Simulation summary

Formula & Symmetry & System & measured & Functional & Remark & Result \\
\hline
Hf$_{2}$ZrS$_{4}$Se$_{2}$ & P$\bar{3}$m1 & neutral Se vacancy, 36 atoms/cell & - & r²SCAN+D3(BJ) & - & average outward movement of the atoms coordinating the defect site 0.039 angstrom; maximum host-atom displacement 0.039 angstrom \\
Sc$_{2}$ZrN$_{2}$ & R$\bar{3}$m & In dopant on a Sc site, sublattice concentration 1/14 & - & PET-OMat-S (machine-learned potential) & - & substitution energy E$_{sub}$ 1.58 eV \\
Zr$_{15}$C$_{10}$N$_{2}$O$_{3}$ & Cm & near configuration & - & HSE & - & density of states N(E) averaged over approximately E$_{F}$ ± 0.4 eV 0.234 states/eV per atom \\
chalcopyrite zinc germanium arsenide & - & Si dopant on a Ge site, sublattice concentration 1/10 & undoped ZnGeAs2 (I-42d): band gap 1.15 eV & GW (G0W0@HSE06) & - & calculated largest energy gap near the Fermi level 1.342 eV; calculated energy gap between occupied and unoccupied states 1.342 eV \\
Sc$_{4}$Te$_{4}$Se & C2/m & P dopant on a Te site (5-fold site), sublattice concentration 1/12 & - & SOGGA & doubtful: it includes the strain energy of another functional's geometry & substitution energy E$_{sub}$ -0.10 eV \\
Ti$_{2}$Co$_{2}$Cu & P4/mbm & - & - & HSE & doubtful: it includes the strain energy of another functional's geometry & formation energy -0.03 eV per atom \\
Al$_{3}$NP$_{2}$ & P3m1 & neutral P-on-Al antisite (site 1 of 6), 48-atom supercell, elemental reference states & - & vdW-DF-C09 & doubtful: it includes the strain energy of another functional's geometry & energy of formation 2.16 eV \\
SrBPO$_{5}$ (strontium borophosphate) & P3$_{1}$21 & neutral H interstitial, 24-atom supercell, elemental reference states & - & GGA-PBEsol & - & energy of formation 2.72 eV \\
Nb$_{4}$W$_{5}$ & I4/mmm & - & - & r²SCAN & - & lattice constant a 9.673 angstrom; lattice parameter c 3.212 angstrom; density 14.26 g cm⁻³; average nearest-neighbor distance 2.761 angstrom; shortest interatomic contact 2.758 angstrom \\
MgLa$_{2}$CoC & P4/mmm & Al dopant on a Co site, sublattice concentration 1/6 & - & HSE & - & density of states N(E) averaged over approximately E$_{F}$ ± 0.4 eV 0.507 states/eV per atom \\
LaYRh$_{2}$Ge$_{4}$ & C2/m & neutral Rh vacancy, 32-atom supercell, elemental reference states & - & r²SCAN & - & energy of formation 2.52 eV \\
NaBaGaF$_{6}$ & P312 & neutral Cu interstitial, 27 atoms/cell & - & HSE & - & maximum host-atom displacement 1.341 angstrom \\
PdCu$_{4}$Sb & F$\bar{4}$3m & neutral Sb-on-Pd antisite, 24 atoms/cell & - & r²SCAN+SOC & - & density of states N(E) averaged over approximately E$_{F}$ ± 0.4 eV 0.293 states/eV per atom \\
Sr$_{2}$TaNbN$_{2}$O$_{4}$ & I4 & - & - & HSE & - & calculated band gap E$_{g}$ 2.75 eV \\
rutile-type silica(101) surface & - & 9.0 Å thick film & SiO2 (amorphous): mean surface energy 0.259 J/m² (296 K, heat of solution) & r²SCAN+D3(BJ) & - & surface energy 2.51 J m⁻² \\
Hf$_{3}$Cu$_{4}$Si$_{4}$ & C2/m & neutral H interstitial, 33-atom supercell, elemental reference states & - & GGA-PBEsol & - & energy of formation 0.48 eV \\
Ag9Al2Sn & P4/mmm & neutral Ag vacancy (site 3 of 4), 24-atom cell, from the pure elements & - & HSE & doubtful: it includes the strain energy of another functional's geometry & energy of formation 0.83 eV \\
Ti$_{2}$Pt$_{9}$In & P4/mmm & Mo dopant on a Ti site, sublattice concentration 1/4 & - & HSE & doubtful: it includes the strain energy of another functional's geometry & substitution energy E$_{sub}$ 3.25 eV \\
HfTiNbPd & P4mm & - & - & GGA-PBEsol & - & elastic stiffness constant C$_{13}$ 119.2 GPa; elastic stiffness constant C$_{33}$ 215.1 GPa; elastic stiffness constant C$_{44}$ 66.88 GPa; isotropic Poisson ratio (VRH) 0.348; longitudinal sound velocity v$_{l}$ (polycrystalline) 4.668 km s⁻¹; shear sound speed (polycrystalline) 2.254 km s⁻¹ \\
post-perovskite magnesium metagermanate & Cmcm & Mo dopant on a Ge site, sublattice concentration 1/6 & undoped MgGeO3 (Pbca): optical gap 5.68 eV (polycrystal, 295 K, diffuse reflectance) & HISS & - & calculated largest energy gap near the Fermi level 3.173 eV; calculated energy gap between occupied and unoccupied states 3.173 eV; cell spin magnetic moment 2 μ_B \\
wurtz-kesterite Li$_{2}$CoSnS$_{4}$ & - & Sb dopant on a Co site, sublattice concentration 1/4 & - & r²SCAN+rVV10 & doubtful: it includes the strain energy of another functional's geometry & substitution energy E$_{sub}$ 2.10 eV \\
BaTiP$_{2}$O$_{8}$ & P$\bar{3}$ & - & - & GGA-PBEsol & - & volume 13.4 Å^3/atom \\
AsS2 & P-3m1 & - & - & HSE06+D3(BJ) & - & density of states N(E) averaged over approximately E$_{F}$ ± 0.4 eV 0.363 states/eV per atom \\
Sr5Si4 & C2/m & (010) surface, 7.2 Å film & - & r²SCAN & - & density of states N(E) averaged over approximately E$_{F}$ ± 0.2 eV 0.567 states/eV per atom \\